DFT results

Crystal  Symmetry  System  Method  Remark  Result  experiment
Mg2HfTiN4  P2/m  Ta substituting for Hf, 1 in 4  hybrid DFT (HSE06)  -  computed largest E_g near the Fermi energy 1.383 eV; computed energy of the lowest unoccupied state relative to the highest occupied state 0.000 eV  -
PbCd2ZnSe4  Cm  Li substituting for Zn, 1 in 4  hybrid DFT (HSE06)  doubtful: the k-mesh, or the interpolation on it, may be too coarse  computed largest E_g near the Fermi energy 0.742 eV  -
Mg₂SiO₄ (magnesium orthosilicate)  Fd-3m, no. 227  In_Mg, substitution level 1/16  r²SCANh  -  computed largest E_g near the Fermi energy 4.355 eV; computed energy of the lowest unoccupied state relative to the highest occupied state 0.705 eV; total magnetization of the cell 1 μ_B; maximum site-projected spin moment 0.233 μ_B  undoped Mg2SiO4 (forsterite, Pnma): band gap = 8.7 eV (300 K, normal-incidence specular reflectance)
MgZn₅O₆  P2, no. 3  -  hybrid DFT (HSE06)  -  computed largest E_g near the Fermi energy 2.811 eV; computed energy of the lowest unoccupied state relative to the highest occupied state 2.811 eV  -
InGa₂AlSe₄  P3m1, no. 156  Zn_Al (next to 1 In and 3 Se), substitution level 1/6  HSE06+D3(BJ)  -  computed largest E_g near the Fermi energy 1.238 eV; computed energy of the lowest unoccupied state relative to the highest occupied state 0.000 eV  -
Ba₂Ag₂SeTeF₂  P4mm, no. 99  neutral Ag_Se, supercell size: 32 atoms  AM05  doubtful  computed largest E_g near the Fermi energy 1.272 eV  -
stillwellite-type lead borophosphate  -  neutral Hᵢ, supercell size: 24 atoms  hybrid DFT (HSE06)  -  computed largest E_g near the Fermi energy 5.397 eV; computed energy of the lowest unoccupied state relative to the highest occupied state 0.000 eV  -
InGa2AlAs4  Amm2  -  DFT (r2SCAN)  -  computed largest E_g near the Fermi energy 0.830 eV; computed energy of the lowest unoccupied state relative to the highest occupied state 0.830 eV  -
Zn₂SiO₄ (zinc silicate)  P-3m1, no. 164  N_O (4-fold site), 6.25% N-doped  hybrid DFT (HSE06)  -  computed largest E_g near the Fermi energy 3.211 eV; computed energy of the lowest unoccupied state relative to the highest occupied state 0.000 eV; total magnetization of the cell 1 μ_B; maximum site-projected spin moment 0.471 μ_B  undoped Zn2SiO4 (willemite, R-3): band gap = 5.4 eV
SrBeAsH  P4/nmm  neutral H interstitial, 32-atom cell  BEEF-vdW  -  computed largest E_g near the Fermi energy 1.133 eV; computed energy of the lowest unoccupied state relative to the highest occupied state 0.000 eV  -
delafossite silver indium oxide  R-3m, no. 166  -  hybrid DFT (HSE06)  -  computed largest E_g near the Fermi energy 1.631 eV; computed energy of the lowest unoccupied state relative to the highest occupied state 1.631 eV  band gap = 1.92 eV (α, delafossite)
LiFeSiO4  Pc  Ni substituting for Li, 1 in 4  RS-DDH  -  computed largest E_g near the Fermi energy 2.814 eV; computed energy of the lowest unoccupied state relative to the highest occupied state 2.814 eV; total magnetization of the cell 21 μ_B; maximum site-projected spin moment 4.028 μ_B  -
ordered Mg₀.₂₅Zn₀.₇₅S  Cm, no. 8  Ga_Zn (site 1 of 3), substitution level 1/12  RS-DDH  -  computed largest E_g near the Fermi energy 2.254 eV; computed energy of the lowest unoccupied state relative to the highest occupied state 0.000 eV  Mg0.25Zn0.75S (alloy, P63mc): band gap = 3.95 eV (film, 300 K, optical transmission)
pyrochlore indium disilicate  -  -  DD-r²SCANH  -  computed largest E_g near the Fermi energy 4.957 eV; computed energy of the lowest unoccupied state relative to the highest occupied state 4.957 eV  -
GdVO4  I41/amd  Se substituting for O, 1 in 24  hybrid DFT (HSE06)  -  computed largest E_g near the Fermi energy 3.114 eV; computed energy of the lowest unoccupied state relative to the highest occupied state 3.114 eV; total magnetization of the cell 42 μ_B; maximum site-projected spin moment 6.953 μ_B  -
Pb₃SnSSe₃  Pmm2, no. 25  neutral Sᵢ, supercell size: 32 atoms  hybrid DFT (HSE06)  -  computed largest E_g near the Fermi energy 0.651 eV; computed energy of the lowest unoccupied state relative to the highest occupied state 0.651 eV  -